GFN1-xTB (tight binding) gives tetragonal Ga4SbAs2P [P-42m] (+3% biaxial strain in the (001) plane, other dimensions held) an energy relative to the unstrained cell of 17.03 meV/atom and a mean in-plane stress, positive in tension of 3.419 GPa.

DFT (PBEsol) predicts that β-BeO (+2% biaxial strain in the (001) plane, other dimensions held) has a lowest optical phonon at the zone centre (negative if imaginary) of 191.2 cm⁻¹ and a mean electronic relative permittivity of 3.051. Experimentally, unstrained BeO (P63mc) has an electronic permittivity of 2.9 (square of refractive index).

DFT (r2SCAN) gives 2H-SiC [P63mc] (started as wurtzite) a bulk modulus of 228 GPa. Measurements on SiC (phase not stated) find a bulk modulus of 214 GPa (ceramic, armour-grade tile, density 3.155 g/cm3, ultrasonic).

LAK predicts that rhombohedral HfSn2SiO8 [R3m] (remark: doubtful: it includes the strain energy of another functional's geometry) has a formation energy of -2.37 eV/atom.

DFT (r2SCAN) predicts that a two-dimensional structure of PbSe (+0.5% uniaxial strain in its plane, at right angles to a shortest lattice vector) has a mean electron effective mass of 0.14 m_e.

CHGNet 0.3.0 (machine-learned potential) gives rutile HfO2 [P42/mnm] a volume of 12.7 Å³/atom. Experiment gives HfO2 (P21/c) a volume of 11.53 Å³/atom (diffraction).

PET-OMat-S (machine-learned potential) gives C14 Fe2Ti (-0.8% biaxial strain in the (0001) plane) an energy relative to the unstrained cell of 1.204 meV/atom and a mean in-plane stress, positive in tension of -1.896 GPa.

PBE+D3(BJ) gives orthorhombic BiLiSCl2 [Cmcm] an elastic Debye temperature of 247.7 K.

DFT (PBE) gives orthorhombic HfGeSi [F222] a density of states within about 0.2 eV of the Fermi level of 0.314 states/eV per atom.

DFT (PBE) gives corundum-type Ti2O3 [R-3c] (+1% uniaxial strain along [0001]) (remark: doubtful) a density of states within about 0.2 eV of the Fermi level of 0.456 states/eV per atom.

DFT (r2SCAN) predicts that CsCl-type NiMn (remark: not the ground state) has a volume of 12.2 Å³/atom. As measured, it has a volume of 13.23 Å³/atom (diffraction).

mBJ+SOC predicts that tetragonal ZrHfO4 [P-4m2] (+3% biaxial strain in the (001) plane) has a computed band gap of 4.76 eV.

DFT (PBE) gives trigonal MgS [P3m1] (+2% biaxial strain in the (0001) plane, other dimensions held) an energy relative to the unstrained cell of 7.222 meV/atom and a mean in-plane stress, positive in tension of 2.405 GPa.

GFN1-xTB (tight binding) gives bulk Janus 3R-MoSSe (remark: doubtful: it relaxed to a cell whose proportions differ from the given one's by over 8%) a lowest optical phonon at the zone centre (negative if imaginary) of 168.3 cm⁻¹.

AM05 gives cubic ZrSiO4 [F-43m] (-1.5% biaxial strain in the (110) plane) a computed band gap of 5.17 eV. As measured, unstrained ZrSiO4 (amorphous) has a band gap of 6.0 eV.

GFN1-xTB (tight binding) gives a two-dimensional structure of Pt4SeS7 (+0.5% biaxial strain in its plane) a mean electron effective mass of 0.78 m_e.

DFT (PBEsol) gives Nb4C3Si MAX phase (-3% uniaxial strain along [0001]) a volume of 12.2 Å³/atom.

DFT (PBE) gives MnNi6Al [P4/mmm] a formation energy of -0.28 eV/atom.

PBEsol+U predicts that ZrTiO4 [P-4m2] has a computed band gap of 2.83 eV. Experiment gives ZrTiO4 (alloy, Pbcn) a band gap of 3.65 eV (diffuse reflectance at room temperature).

DFT (PBEsol) gives In [I-43d] (-3% biaxial strain in the (001) plane, other dimensions held) (remark: doubtful: the k-mesh, or the interpolation on it, may be too coarse) a density of states within about 0.2 eV of the Fermi level of 0.454 states/eV per atom.

DFT (r2SCAN) gives Hf3Ti3C4 [P3m1] (at 8 GPa) a computed band gap of 0.00 eV.

DFT (r2SCAN) predicts that K2TaNbO6 [R3m] has a computed band gap of 2.23 eV. When KTa0.5Nb0.5O3 (alloy) is measured, the band gap is 3.6 eV.

GFN1-xTB (tight binding) predicts that orthorhombic SiGe [Pmma] has a lowest optical phonon at the zone centre (negative if imaginary) of 82.97 cm⁻¹.

DFT (PBE) gives WIrO6 [P4/mmm] (+0.5% biaxial strain in the (100) plane) a lattice constant c of 3.809 Å, a density of 7.140 g/cm³, a mean distance to the nearest neighbour of 1.899 Å, a shortest distance from Ir to its first shell of neighbours of 1.897 Å, a longest distance from Ir to its first shell of neighbours of 1.904 Å and a strain normal to the (100) plane of -0.389 %.

DFT (PBE) gives orthorhombic SnHfO4 [Cmmm] (+2.4% uniaxial strain along [100], other dimensions held) a computed band gap of 2.21 eV.

DFT (r2SCAN) gives rhombohedral Fe6TeSe5 [R3] (at 2 GPa) a net magnetic moment of 0.00 μB/atom.

DFT (PBEsol) gives monoclinic Ru2Sr3S7 [C2/m] (at 1 GPa) a volume of 20.5 Å³/atom.

DFT (PBEsol) predicts that trigonal ScInN2 [P3m1] (-1% biaxial strain in the (0001) plane) has a volume of 14.7 Å³/atom.

DFT (PBE) predicts that orthorhombic ZnHg2MgO4 [Pmmm] has a volume of 13.0 Å³/atom.

vdW-DF2 predicts that monoclinic CuSbBr4 [P2/m] has a computed band gap of 0.69 eV.

DFT (r2SCAN) gives orthorhombic Ni6Cs2O7 [Pnnm] a largest spin moment on one atom of 1.610 μB.

EAM (force field) gives trigonal PdCoPt [P3m1] a lowest optical phonon at the zone centre (negative if imaginary) of 75.40 cm⁻¹.